Task: estimate the r2SCAN+rVV10 result for Sr2PbSe3 (P-3m1).
Answer: volume 30.0 Å³ per atom

Q: What does r2SCAN give for TiNb2 (No. 63)?
A: The density is 7.29 g/cm³, the cohesive energy is 5.81 eV/atom and the states at Fermi level is 1.543 per eV per atom.

Q: What does HSE06 give for KBiO2 (No. 15)?
A: The volume is 19.7 Å³ per atom.
In experiments on it, the volume is 18.92 Å³/atom (diffraction).

Task: estimate the r2SCAN+rVV10 result for CaMg2Bi2 (No. 164).
Answer: highest vibration at Γ, without the longitudinal shift 242 cm⁻¹, frequency of the strongest Raman line 88 cm⁻¹, scattering efficiency of the strongest Raman line above 50 cm⁻¹ 3671.6 10⁻⁹ per cm and steradian, scattering efficiency of all the Raman lines above 50 cm⁻¹, longitudinal ones aside 6468.9 10⁻⁹ per cm and steradian and share of the strongest Raman line in the area of all above 50 cm⁻¹, longitudinal ones aside 57 %

Q: What does r2SCAN+rVV10 give for Na3AuTe2 (No. 72)?
A: The energy of formation is -0.82 eV per atom.

Task: estimate the r2SCAN result for LiZn4GaO6 (No. 21).
Answer: net moment 0.00 μB per atom

Task: estimate the r2SCAN+rVV10 result for ZrCl2F (No. 63).
Answer: volume 23.2 Å³ per atom

Task: estimate the r2SCAN+rVV10 result for NbP2H (No. 194).
Answer: net moment 0.00 μB per atom